Simulation summary

crystal; symmetry; system; theory; remark; result; observed
GaPb2Sn2; P2/c; -; GGA-PBE; -; N(E) within ~0.2 eV of EF 0.459 states/eV per atom; -
WC-type NNb(11-20) surface; -; thickness t = 7.3 Å; GGA-PBEsol; -; N(E) within ~0.2 eV of EF 0.552 states/eV per atom; -
HfSe2Te2Zr; Pm, no. 6; -; rev-vdW-DF2; -; N(E) within ~0.2 eV of EF 0.207 states/eV per atom; -
PtNiGe2; Pmc21; -; GGA-PBEsol; -; N(E) within ~0.2 eV of EF 0.265 states/eV per atom; -
CrFeTe2; P-3m1, no. 164; -; AM05; -; "N(E) within ~0.2 eV of EF 0.500 states/eV per atom; Fermi-surface average of vF 3.742 10⁵ m/s; spin polarization P close to the Fermi level 63.10 %; maximum spin magnetic moment on a single atom 3.041 μB"; -
O4VW(010) surface; Cmmm, no. 65; thickness t = 13.5 Å; LDA; -; N(E) within ~0.2 eV of EF 0.582 states/eV per atom; -
GaInTe2(11-20) surface; R-3m, no. 166; thickness t = 8.5 Å; GGA-PBE; -; N(E) within ~0.2 eV of EF 0.377 states/eV per atom; -
CoFeNbSi(110) surface; F-43m, no. 216; thickness t = 6.2 Å; GGA-PBE; -; "N(E) within ~0.2 eV of EF 0.861 states/eV per atom; spin polarization P close to the Fermi level -2.39 %; maximum spin magnetic moment on a single atom 0.114 μB"; -
L10 NiPt(110) surface; -; thickness t = 9.5 Å; GGA-PBEsol; -; "N(E) within ~0.2 eV of EF 1.547 states/eV per atom; spin polarization P close to the Fermi level -55.49 %; maximum spin magnetic moment on a single atom 0.849 μB"; -
AlRu; -; thin (110)-oriented layer, ≈11-Å-thick layer; WC; -; N(E) within ~0.2 eV of EF 0.995 states/eV per atom; -
B2 MoTa(110) surface; -; thickness t = 9.0 Å; GGA-PBEsol; -; N(E) within ~0.2 eV of EF 0.818 states/eV per atom; -
C2SiV; P3m1, no. 156; -; LDA; -; N(E) within ~0.2 eV of EF 0.430 states/eV per atom; -
CsCl-type CuY; -; -; GGA-PBE; -; "N(E) within ~0.2 eV of EF 0.601 states/eV per atom; Fermi-surface average of vF 5.690 10⁵ m/s"; -
rock-salt BiLu(001) surface; -; thickness t = 12.4 Å; GGA-PBE; -; N(E) within ~0.2 eV of EF 0.126 states/eV per atom; -
HfPtS2Te2; Pm, no. 6; free-standing 2D crystal, 2 monolayers; GGA-PBEsol; -; N(E) within ~0.2 eV of EF 0.254 states/eV per atom; -
VPt3; Pm-3m; (111) surface, 6.8 Å film; GGA-PBE; -; "N(E) within ~0.2 eV of EF 1.294 states/eV per atom; spin polarization P close to the Fermi level 49.55 %; maximum spin magnetic moment on a single atom 1.242 μB"; -
C2HfTi(010) surface; Pmmn, no. 59; thickness t = 9.1 Å; GGA-PBEsol; -; N(E) within ~0.2 eV of EF 0.158 states/eV per atom; -
L10 CoPt(110) surface; P4/mmm, no. 123; thickness t = 9.4 Å; GGA-PBE; -; "N(E) within ~0.2 eV of EF 1.322 states/eV per atom; spin polarization P close to the Fermi level -69.38 %; maximum spin magnetic moment on a single atom 2.000 μB"; -
Sn; -; (110) film, about 10 Å thick, with Si for the outermost Sn; GGA-PBEsol; doubtful; N(E) within ~0.2 eV of EF 0.655 states/eV per atom; -
B1 GdN; -; -; GGA-PBEsol; -; "N(E) within ~0.2 eV of EF 0.069 states/eV per atom; spin polarization P close to the Fermi level 61.25 %; maximum spin magnetic moment on a single atom 6.909 μB"; GdN (Fm-3m): ordered moment 7 μB (film, 79.4 nm, for Gd, SQUID saturation magnetisation)
Al2Cu(010) surface; Cmmm, no. 65; thickness t = 17.4 Å; LDA; -; N(E) within ~0.2 eV of EF 0.340 states/eV per atom; -
N2TiZr(110) surface; P4/mmm, no. 123; thickness t = 4.4 Å; GGA-PBEsol; -; N(E) within ~0.2 eV of EF 0.528 states/eV per atom; -
HfTiSi4; F222; -; r²SCAN; -; N(E) within ~0.2 eV of EF 0.314 states/eV per atom; -
CaCoNiAs2; I-4m2; (100) surface, 4.0 Å film; WC; -; N(E) within ~0.2 eV of EF 0.631 states/eV per atom; -